Simulation summary

DFT-r2SCAN gives A15 Nb3Ge (Pm-3n) (+1.5% uniaxial strain along [110]) a volume of 17 Å³ per atom. As measured, unstrained Nb3Ge (Pm-3n) has a volume of 17.25 Å³/atom (diffraction).

DFT-HSE06 predicts that InBiO2 (P63/mmc) ((11-20) biaxial strain, ε = -1.2%) has a volume of 16 Å³ per atom.

MACE-MPA-0 (machine-learned potential) gives Rh4NiAu (P4/mmm) a volume of 14 Å³ per atom.

DFT-r2SCAN gives MnNiO2 (Cmmm) (remark: doubtful) a volume of 10 Å³ per atom.

DFT-PBEsol predicts that ScZrSi4 (F-43m) has a volume of 15 Å³ per atom.

DFT-PBEsol gives V6Mo3AlZn2 (Immm) a volume of 14 Å³ per atom.

DFT (LDA) gives Ru6ZnSi (P4/mmm) a volume of 13 Å³ per atom.

PET-OMat-S (machine-learned potential) predicts that CsRb3Tl2In2Te4 (Pm) has a volume of 45 Å³ per atom.

r2SCAN+D3(BJ) predicts that InS (C2/m) has a volume of 27 Å³ per atom. Experimentally, InS (Pnnm) has a volume of 23.29 Å³/atom (diffraction).

PET-MAD-S 1.6 (machine-learned potential) predicts that B4P2AsSb (R3m) (at 3 GPa) has a volume of 13 Å³ per atom.

MACE-MPA-0 (machine-learned potential) gives B5N2P2As (I-4m2) (uniaxial [001] strain of -1%) a volume of 10 Å³ per atom.

r2SCAN+rVV10 gives Pt2CdCu (P4mm) a volume of 15 Å³ per atom.